MgCu$_{2}$GeTe$_{4}$ (space group I$\bar{4}$2m), +4.5% biaxial strain in the (001) plane by HSE => V/N 29.5 Å^3/atom
Sc3VO4Br4 (space group Fmm2) by r2SCAN+D3(BJ)-ATM => V/N 19.8 Å^3/atom
CoSn$_{2}$ (space group Fm$\bar{3}$m) by DFT-LDA => V/N 18.7 Å^3/atom; vs measured: CoSn2 (I4/mcm): volume = 18.42 Å³/atom (diffraction)
ZrCoNiZn (space group F-43m), +1% uniaxial strain along [111] by HSE => V/N 13.7 Å^3/atom
B2 PdCu (space group Pm-3m) by HSE => V/N 13.5 Å^3/atom; vs measured: volume = 13.34 Å³/atom (diffraction)
Ag$_{2}$CdSnS$_{4}$ (space group Pm) by OFR2 => V/N 24.2 Å^3/atom
NaLi2BiCl6 (space group R3) by GGA-PBEsol => V/N 23.0 Å^3/atom
InAl2GaP4 (space group Pmm2) by HSE => V/N 21.6 Å^3/atom
La$_{2}$ScInO (space group P4/mmm) by MACE-MPA-0 (machine-learned potential) => V/N 23.7 Å^3/atom
CaLuNO (space group Pmma) by r2SCAN-L => V/N 16.1 Å^3/atom
Cu2HgSnS2Se2 (space group Fmm2) by r²SCAN => V/N 23.0 Å^3/atom
Cs$_{6}$AgAuO$_{2}$ (space group P$\bar{6}$m2) by SevenNet-0+D3(BJ) (machine-learned potential) => V/N 36.8 Å^3/atom